formula & symmetry & case & theory & remark & top optical phonon [cm-1] & experiment \\
\hline
PdSi2 & Fm-3m & on the lattice of NiSi2 & r2SCAN & without LO-TO splitting & 396 & - \\
tetragonal LaAuGa6 & P4/mmm & +2% biaxial strain in the (100) plane & PBEsol & without LO-TO splitting & 247 & - \\
hexagonal VCoGe & P6_3/mmc & -2.4% biaxial strain in the (0001) plane, other dimensions held & r2SCAN & without LO-TO splitting & 338 & - \\
monoclinic Ca2GaSbO6 & C2/m & - & SevenNet-0+D3(BJ) (machine-learned potential) & without LO-TO splitting & 748 & - \\
cubic Mg2GeSe4 & Fd-3m & - & PET-MAD-S 1.6 (machine-learned potential) & without LO-TO splitting & 319 & - \\
tetragonal NiCu2Si & I-4m2 & - & PET-OMat-S (machine-learned potential) & without LO-TO splitting & 271 & - \\
orthorhombic Zr3C & Immm & - & HSEsol & without LO-TO splitting & 608 & - \\
MgIn2S4 & P-42m & - & r2SCAN & without LO-TO splitting & 344 & - \\
orthorhombic BaCdPt2In & F222 & - & HSEsol & without LO-TO splitting & 148 & - \\
rhombohedral PbRuF6 & R-3 & on the lattice of PbMnF6 & SevenNet-0 (machine-learned potential) & without LO-TO splitting & 533 & - \\
orthorhombic VIr & - & - & HSE06 & without LO-TO splitting & 393 & - \\
Rh3PdGa2 & P-3m1 & - & HSE06 & without LO-TO splitting & 257 & - \\
tetragonal Rb2MgSnSe4 & I-4 & - & r2SCAN & without LO-TO splitting & 298 & - \\
tetragonal Sc2NbZn & P4/mmm & on the lattice of Sc2ZrZn & HSE06 & without LO-TO splitting & 203 & - \\
Na3PS4 & Pmn21 & on the lattice of Ag3PS4 & MACE-MPA-0 (machine-learned potential) & without LO-TO splitting & 559 & unstrained Na3PS4 (P-421c): highest zone-centre phonon = 570 cm⁻¹ (powder, 100 K, Raman) \\
tetragonal CaY2Ru & P4/mmm & - & HSE06 & without LO-TO splitting & 201 & - \\